Simulation summary

BaYFe2O5 (P4/mmm) by GGA-PBE → volume per atom 13 Å3/atom; vs experimental value: volume = 12.95 Å³/atom (diffraction)
LuBiO3 (P3m1) by r²SCAN → volume per atom 14 Å3/atom
CdNi4Mn7F24 (P312) by HSE → volume per atom 13 Å3/atom
Ni2MnF6 (P4_2/mnm) by r²SCAN+U+rVV10 → volume per atom 12 Å3/atom
ZrGeTe (P4/nmm) by r²SCAN+rVV10 → volume per atom 23 Å3/atom; vs experimental value: volume = 21.42 Å³/atom (diffraction)
CuCrS2 (R3m) by GGA-PBE → volume per atom 16 Å3/atom; vs experimental value: volume = 16.35 Å³/atom (diffraction)
FeH (Fm-3m) by r²SCAN → volume per atom 7 Å3/atom
La2Au3Al5 (Ibam) by GGA-PBEsol → volume per atom 20 Å3/atom
KMnBi (P4/nmm) by r²SCAN+rVV10 → volume per atom 31 Å3/atom
CdIBr (P3m1) by GGA-PBE → volume per atom 38 Å3/atom
Mn3Os (I4mm) by r²SCAN → volume per atom 14 Å3/atom
C3PN3 (R3c) by r²SCAN+D4 → volume per atom 19 Å3/atom
hexagonal BaAl2O4 (P6_3) by HSE → volume per atom 15 Å3/atom; vs experimental value: volume = 14.95 Å³/atom (diffraction)
CsK2Cu2Cl7 (Cmce) by r²SCAN+rVV10 → volume per atom 26 Å3/atom
In3S5 (C2) by r²SCAN → volume per atom 25 Å3/atom
PdSO4 (C2/c) by HSE → volume per atom 15 Å3/atom
Pt2BeI (P4/nmm) by r²SCAN+rVV10 → volume per atom 19 Å3/atom
TiBeB (Cmcm) by GGA-PBE → volume per atom 11 Å3/atom
Ta2NbN3 (P-62m) by r²SCAN → volume per atom 11 Å3/atom
Nb5CoAuGa (Fmmm) by r²SCAN → volume per atom 17 Å3/atom
corundum-type Rh2O3 by r²SCAN → volume per atom 11 Å3/atom
LiTaO3 (Pnma) by r²SCAN → volume per atom 10 Å3/atom; vs experimental value: LiTaO3 (R3c): volume = 10.57 Å³/atom (293 K, diffraction)
CaFe2O4 (P2_1/m) by r²SCAN+U → volume per atom 12 Å3/atom
Li2BaMg2Te4 (C2/m) by HSEsol → volume per atom 31 Å3/atom